Li2CdPb (Fm-3m): calculated and measured properties

Lattice constant a: calculated: PBE 6.856 Å; PBEsol 6.736 Å; r2SCAN 6.795 Å | expt.: 6.69 Å (diffraction)
Volume: calculated: PET-OMat-S (machine-learned potential) 20.18 Å³/atom; revPBE 20.93 Å³/atom; PBE+D3 19.41 Å³/atom; PET-MAD-S 1.6 (machine-learned potential) 19.59 Å³/atom; r2SCAN 19.66 Å³/atom; MACE-MPA-0 (machine-learned potential) 20.49 Å³/atom; LDA 18.03 Å³/atom; PBEsol 19.1 Å³/atom; PBE 20.14 Å³/atom | expt.: 18.71 Å³/atom (diffraction)